First-principles data

Crystal & Symmetry & Functional & ε$_s$ & lab value \\
\hline
tetragonal K$_3$Mg$_2$Cl$_7$ & I4/mmm & r2SCAN+rVV10 & 8.6 & - \\
rhombohedral BiAlO3 & R3c & r2SCAN meta-GGA & 47.6 & static permittivity 94.2 (rhombohedral, ceramic, 298 K) \\
monoclinic tin thiohypodiphosphate & Pc & r2SCAN meta-GGA & 23.8 & static permittivity 230 (ferroelectric, single crystal, along x-axis, 298 K, eps11, at 1 kHz, nominally pure yellow crystal) \\
rhombohedral KBi$_2$SbO$_6$ & R3 & r2SCAN meta-GGA & 19.8 & - \\
tetragonal Cs$_2$CaHfO$_4$ & I$\bar{4}$ & r2SCAN meta-GGA & 11.2 & - \\
orthorhombic CaGe$_2$O$_5$ & - & r2SCAN meta-GGA & 10.1 & CaGe2O5 (phase not stated): static permittivity 10.9 (ceramic, at 10 GHz) \\
BaCd2I6 & P2/c & r2SCAN+rVV10 & 8.0 & - \\
orthorhombic BaCaSi & Pnma & r2SCAN meta-GGA & 30.1 & - \\
MgSc2O4 & Imma & r2SCAN meta-GGA & 12.5 & - \\
tungstenite (tungsten disulfide) & P6$_3$/mmc & r2SCAN+rVV10 & 10.7 & - \\
InBr & Cmcm & r2SCAN+rVV10 & 46.3 & static permittivity 34.7 \\
trigonal AcTaSiO$_6$ & P312 & r2SCAN meta-GGA & 18.3 & - \\
monoclinic ZnBr$_3$Cl & P2$_1$/m & r2SCAN+rVV10 & 7.8 & - \\
Li2GeO3 & P61 & r2SCAN meta-GGA & 6.7 & Li2GeO3 (Cmc21): static permittivity 6.36 (powder, Hakki-Coleman microwave resonator) \\
orthorhombic lithium orthoniobate & Pmn2$_1$ & DFT (PBEsol) & 6.9 & Li3NbO4 (I-43m): static permittivity 15.8 (ceramic, at microwave frequency, sintered at 930 C for 2 h) \\
tetragonal ZnAl$_2$SiP$_4$ & P$\bar{4}$2m & r2SCAN+rVV10 & 10.2 & - \\
orthorhombic Li$_3$IBr$_2$ & Cmc2$_1$ & r2SCAN meta-GGA & 4.9 & - \\
rhombohedral Na$_2$CuSbCl$_6$ & R3 & r2SCAN+rVV10 & 8.5 & - \\
AgBC4N4 & P-43m & r2SCAN meta-GGA & 3.1 & - \\
orthorhombic LiLuO$_2$ & Pnma & r2SCAN meta-GGA & 14.4 & - \\
trigonal SrLa$_4$Ti$_4$O$_{15}$ & P3c1 & r2SCAN meta-GGA & 60.6 & SrLa4Ti4O15 (phase not stated): static permittivity 43.8 (ceramic, at 4.15 GHz) \\
B-V2O5 & C2/c & r2SCAN+rVV10 & 83.5 & V2O5 (Pmmn): static permittivity 13.84 \\
rhombohedral cesium dichlorobromide & R$\bar{3}$m & r2SCAN+rVV10 & 6.8 & - \\
defect chalcopyrite mercury thiogallate & - & r2SCAN+rVV10 & 11.0 & - \\